Calculated properties

Task: estimate the r²SCAN result for FeCo₃ (space group I4/mmm).
Answer: C12 181.4 GPa, C13 190.4 GPa, C33 232.9 GPa, C44 133.4 GPa, largest atomic spin magnetic moment 2.874 μB and Poisson's ratio (Hill) 0.355

Task: estimate the LDA result for NpN (space group Fm-3m).
Answer: C12 118.9 GPa, C44 56.23 GPa, largest atomic spin magnetic moment 2.179 μB, Poisson's ratio (Hill) 0.329, polycrystalline P-wave velocity 4.668 km/s and transverse sound velocity vt of the polycrystalline aggregate 2.355 km/s
Experimentally, NpN (Fm-3m) has an ordered moment of 1.4 μB (for Np, on a polycrystal).